1. rhombohedral LiFePO₄ [R3̄, rhombohedral]: LAK (remark: not the ground state) total magnetic moment per atom 0.00 μB per atom; vs expt.: LiFePO4 (orthorhombic olivine, Pnma): saturation moment per atom = 0.6286 μB (single crystal, in a saturating field, 5 K, pulsed-field magnetization)
2. monoclinic InGaAl₄N₆ [Cm, monoclinic]: PET-MAD-S 1.6 (machine-learned potential) ΔH_f -1.19 eV/atom
3. hexagonal NaSnP [P6₃mc, hexagonal]: PBE elastic stiffness constant C33 38.58 GPa, elastic stiffness constant C44 10.26 GPa, isotropic Poisson ratio (VRH) 0.246, speed of sound (longitudinal, polycrystalline) 3.770 km s⁻¹, S-wave velocity of the polycrystalline material 2.187 km s⁻¹, Θ_D (elastic) 242.8 K
4. monoclinic Ga₃InO₆ [Cm, monoclinic], at 5 GPa: GFN1-xTB (tight binding) V/N 11.4 A^3/atom
5. orthorhombic Sc₂Cr₄O₉ [Pbam, orthorhombic]: r²SCAN maximum site-projected spin moment 2.860 Bohr magnetons
6. rhombohedral Li₂BiNbO₆ [R3̄, rhombohedral]: LDA hole effective mass m_h* harmonically averaged over directions 2.170 mₑ
7. orthorhombic Ta₂O₅ [Pmm2, orthorhombic]: PBE d_max from Ta to its first coordination shell 2.415 Å
8. rhombohedral Zr₅C₂N₃ [R3̄m, rhombohedral]: PET-MAD-S 1.6 (machine-learned potential) (remark: without LO-TO splitting) highest-frequency Γ mode without LO–TO splitting 564 cm-1
9. cubic BaSrV₂O₆ [Fm3̄m, cubic]: PBEsol mean density of states in a window of roughly ±0.2 eV centred on E_F 0.330 states/eV per atom
10. RbAuBr4 [P21/c]: PBEsol lowest zone-center optical phonon frequency (negative if imaginary) 19.39 cm-1, ε_∞ (isotropic average) 4.511, isotropically averaged refractive index n(λ → ∞) 2.124; vs expt.: RbAuBr4 (phase not stated): refractive index = 2.16 (at 589 nm, greatest principal value)
11. Mg2STe [P3m1], +1.2% biaxial strain in the (11-20) plane: PET-OMAD-S (machine-learned potential) V/N 27.8 A^3/atom
12. orthorhombic Pb₃HfTi₂O₉ [Cmmm, orthorhombic]: LDA V/N 12.4 A^3/atom